{"compound": "tetragonal Pt3Ni2Au", "space_group": "P4/mmm, no. 123", "system": "at 7.5 GPa", "method": "DFT-PBEsol", "unit-cell parameter a [angstrom]": 2.711, "lattice parameter c [angstrom]": 11.02, "D_calc [g/cc]": 18.45, "average nearest-neighbor distance ⟨dNN⟩ [angstrom]": 2.584, "shortest Pt nearest-neighbour distance [angstrom]": 2.555, "maximum first-shell bond length around platinum [angstrom]": 2.844}
{"compound": "Sr2HgO2Cl2", "space_group": "C2/m", "system": "+0.5% biaxial strain in the (001) plane", "method": "DFT-r2SCAN", "remark": "doubtful: two programs disagree under PBEsol", "unit-cell parameter a [angstrom]": 11.97, "shortest Hg nearest-neighbour distance [angstrom]": 1.989, "maximum first-shell bond length around mercury [angstrom]": 1.989}
{"compound": "orthorhombic Cd4HgS4Te", "space_group": "Imm2, no. 44", "system": "+1% biaxial strain in the (001) plane", "method": "DFT-HSE06", "unit-cell parameter a [angstrom]": 4.318, "b lattice parameter [angstrom]": 4.318, "lattice parameter c [angstrom]": 29.50, "D_calc [g/cc]": 5.471, "average nearest-neighbor distance ⟨dNN⟩ [angstrom]": 2.594, "shortest S nearest-neighbour distance [angstrom]": 2.566}
{"compound": "tetragonal ZrGa2Al3", "space_group": "P-4m2, no. 115", "method": "DFT-r2SCAN", "unit-cell parameter a [angstrom]": 4.036, "lattice parameter c [angstrom]": 6.644, "D_calc [g/cc]": 4.782, "average nearest-neighbor distance ⟨dNN⟩ [angstrom]": 2.626, "average distance from Zr to its 12 nearest neighbors [angstrom]": 2.876}
{"compound": "Al3BP3As", "space_group": "Pmm2", "system": "+0.5% biaxial strain in the (001) plane", "method": "DFT-r2SCAN", "unit-cell parameter a [angstrom]": 3.726, "b lattice parameter [angstrom]": 7.552, "lattice parameter c [angstrom]": 5.316, "D_calc [g/cc]": 2.882, "average nearest-neighbor distance ⟨dNN⟩ [angstrom]": 2.213, "shortest B nearest-neighbour distance [angstrom]": 2.017}
{"compound": "Sr3V2O8", "space_group": "R-3m", "system": "+1.5% biaxial strain in the (10-10) plane", "method": "DFT-r2SCAN", "unit-cell parameter a [angstrom]": 5.571, "lattice parameter c [angstrom]": 20.42, "D_calc [g/cc]": 4.408, "average nearest-neighbor distance ⟨dNN⟩ [angstrom]": 1.892, "shortest V nearest-neighbour distance [angstrom]": 1.698, "maximum first-shell bond length around vanadium [angstrom]": 1.717, "experimental value": "unstrained Sr3V2O8 (trigonal R-3m): a = 5.622, c = 20.115 Å (300 K, powder XRD)"}
{"compound": "LuScS2Cl2", "space_group": "Pmm2", "method": "r2SCAN+D3(BJ)", "unit-cell parameter a [angstrom]": 3.766, "b lattice parameter [angstrom]": 5.173, "lattice parameter c [angstrom]": 7.420, "D_calc [g/cc]": 4.077, "average nearest-neighbor distance ⟨dNN⟩ [angstrom]": 2.564, "average distance from Cl to its 2 nearest neighbors [angstrom]": 2.548}
{"compound": "Ta2TiC3", "space_group": "I4/mmm", "method": "DFT-r2SCAN", "unit-cell parameter a [angstrom]": 3.133, "lattice parameter c [angstrom]": 13.27, "D_calc [g/cc]": 11.36, "average nearest-neighbor distance ⟨dNN⟩ [angstrom]": 2.175}
{"compound": "4H-carborundum", "space_group": "P63mc, no. 186", "method": "DFT-r2SCAN", "unit-cell parameter a [angstrom]": 3.078, "lattice parameter c [angstrom]": 10.08, "D_calc [g/cc]": 3.222, "average nearest-neighbor distance ⟨dNN⟩ [angstrom]": 1.884, "experimental value": "a = 3.081, c = 10.085 Å (4H), density 3.2 g/cm³ (4H)"}
{"compound": "tetragonal magnesium germanium diphosphide", "space_group": "P-4m2, no. 115", "method": "DFT-r2SCAN", "unit-cell parameter a [angstrom]": 3.846, "lattice parameter c [angstrom]": 5.919, "D_calc [g/cc]": 3.013, "average nearest-neighbor distance ⟨dNN⟩ [angstrom]": 2.394, "shortest Mg nearest-neighbour distance [angstrom]": 2.497, "maximum first-shell bond length around magnesium [angstrom]": 2.497, "experimental value": "MgGeP2 (sphalerite, F-43m): density 2.92 g/cm³ (298 K, X-ray)"}
{"compound": "monoclinic TaNb2W3", "space_group": "P2/m, no. 10", "method": "DFT-r2SCAN", "unit-cell parameter a [angstrom]": 2.802, "b lattice parameter [angstrom]": 4.551, "lattice parameter c [angstrom]": 7.885, "D_calc [g/cc]": 15.16, "average nearest-neighbor distance ⟨dNN⟩ [angstrom]": 2.784, "average distance from W to its 8 nearest neighbors [angstrom]": 2.792}
{"compound": "tetragonal Sc2RuNi", "space_group": "P4/mmm, no. 123", "method": "DFT-PBEsol", "unit-cell parameter a [angstrom]": 3.174, "lattice parameter c [angstrom]": 6.180, "D_calc [g/cc]": 6.661, "average nearest-neighbor distance ⟨dNN⟩ [angstrom]": 2.722}
{"compound": "cubic boron monoarsenide", "space_group": "F-43m, no. 216", "method": "DFT-r2SCAN", "unit-cell parameter a [angstrom]": 4.787, "D_calc [g/cc]": 5.192, "average nearest-neighbor distance ⟨dNN⟩ [angstrom]": 2.073, "shortest B nearest-neighbour distance [angstrom]": 2.073, "maximum first-shell bond length around boron [angstrom]": 2.073, "experimental value": "a = 4.778 Å (cubic), density 5.22 g/cm³ (zincblende, 300 K)"}
{"compound": "trigonal SnGeSi4", "space_group": "P3m1, no. 156", "system": "at 2 GPa", "method": "DFT-r2SCAN", "unit-cell parameter a [angstrom]": 3.970, "lattice parameter c [angstrom]": 9.770, "D_calc [g/cc]": 3.782, "average nearest-neighbor distance ⟨dNN⟩ [angstrom]": 2.392, "shortest Si nearest-neighbour distance [angstrom]": 2.326, "maximum first-shell bond length around silicon [angstrom]": 2.569}
{"compound": "tetragonal RuIn3", "space_group": "P42/mnm, no. 136", "system": "-2.4% biaxial strain in the (110) plane", "method": "DFT-r2SCAN", "unit-cell parameter a [angstrom]": 7.001, "lattice parameter c [angstrom]": 7.123, "D_calc [g/cc]": 8.484, "average nearest-neighbor distance ⟨dNN⟩ [angstrom]": 2.643, "shortest In nearest-neighbour distance [angstrom]": 2.607, "maximum first-shell bond length around indium [angstrom]": 2.754, "experimental value": "unstrained RuIn3 (P42/mnm): a = 7.003, c = 7.247 Å (diffraction)"}
{"compound": "rhombohedral Al2AsSb", "space_group": "R-3m, no. 166", "method": "DFT-PBEsol", "unit-cell parameter a [angstrom]": 3.778, "lattice parameter c [angstrom]": 19.95, "D_calc [g/cc]": 5.065, "average nearest-neighbor distance ⟨dNN⟩ [angstrom]": 2.685}
{"compound": "B3 aluminium arsenide", "method": "DFT-r2SCAN", "unit-cell parameter a [angstrom]": 5.678, "D_calc [g/cc]": 3.697, "average nearest-neighbor distance ⟨dNN⟩ [angstrom]": 2.459, "shortest As nearest-neighbour distance [angstrom]": 2.459, "maximum first-shell bond length around arsenic [angstrom]": 2.459, "experimental value": "a = 5.66 Å (cubic, single crystal, 300 K), density 3.73 g/cm³ (300 K)"}
{"compound": "orthorhombic Ti3MoIr2", "space_group": "Cmmm, no. 65", "system": "-0.5% biaxial strain in the (001) plane", "method": "DFT-r2SCAN", "unit-cell parameter a [angstrom]": 4.377, "b lattice parameter [angstrom]": 13.09, "lattice parameter c [angstrom]": 3.120, "D_calc [g/cc]": 11.60, "average nearest-neighbor distance ⟨dNN⟩ [angstrom]": 2.667, "shortest Ti nearest-neighbour distance [angstrom]": 2.647}
{"compound": "tetragonal NiCuSn4", "space_group": "P4/mmm, no. 123", "method": "DFT-r2SCAN", "unit-cell parameter a [angstrom]": 4.458, "lattice parameter c [angstrom]": 6.368, "D_calc [g/cc]": 7.834, "average nearest-neighbor distance ⟨dNN⟩ [angstrom]": 2.724, "average distance from Cu to its 8 nearest neighbors [angstrom]": 2.762}
{"compound": "stannite copper zinc tin selenide", "method": "DFT-r2SCAN", "unit-cell parameter a [angstrom]": 5.689, "lattice parameter c [angstrom]": 11.42, "D_calc [g/cc]": 5.634, "average nearest-neighbor distance ⟨dNN⟩ [angstrom]": 2.438, "shortest Zn nearest-neighbour distance [angstrom]": 2.473, "maximum first-shell bond length around zinc [angstrom]": 2.473, "experimental value": "a = 5.684, c = 11.353 Å (stannite, XRD), density 5.67 g/cm³ (stannite, 298 K)"}
{"compound": "BaNi2Ga2", "space_group": "C2/m", "method": "DFT-r2SCAN", "unit-cell parameter a [angstrom]": 5.701, "b lattice parameter [angstrom]": 6.735, "lattice parameter c [angstrom]": 5.938, "D_calc [g/cc]": 6.194, "average nearest-neighbor distance ⟨dNN⟩ [angstrom]": 2.524, "conventional unit-cell parameter β [deg]": 112.0}
{"compound": "cubic ZrCoZnIn", "space_group": "F-43m, no. 216", "method": "DFT-r2SCAN", "unit-cell parameter a [angstrom]": 6.367, "D_calc [g/cc]": 8.501, "average nearest-neighbor distance ⟨dNN⟩ [angstrom]": 2.757, "average distance from Zr to its 8 nearest neighbors [angstrom]": 2.757}
{"compound": "tetragonal HfNbMn2", "space_group": "P4/mmm, no. 123", "method": "DFT-r2SCAN", "unit-cell parameter a [angstrom]": 3.094, "lattice parameter c [angstrom]": 6.220, "D_calc [g/cc]": 10.63, "average nearest-neighbor distance ⟨dNN⟩ [angstrom]": 2.663}
{"compound": "rhombohedral ditin trioxide", "space_group": "R-3, no. 148", "system": "+1.2% biaxial strain in the (0001) plane", "method": "r2SCAN+rVV10", "unit-cell parameter a [angstrom]": 5.378, "lattice parameter c [angstrom]": 20.34, "D_calc [g/cc]": 5.583, "average nearest-neighbor distance ⟨dNN⟩ [angstrom]": 2.088, "shortest Sn nearest-neighbour distance [angstrom]": 2.071, "maximum first-shell bond length around tin [angstrom]": 2.154}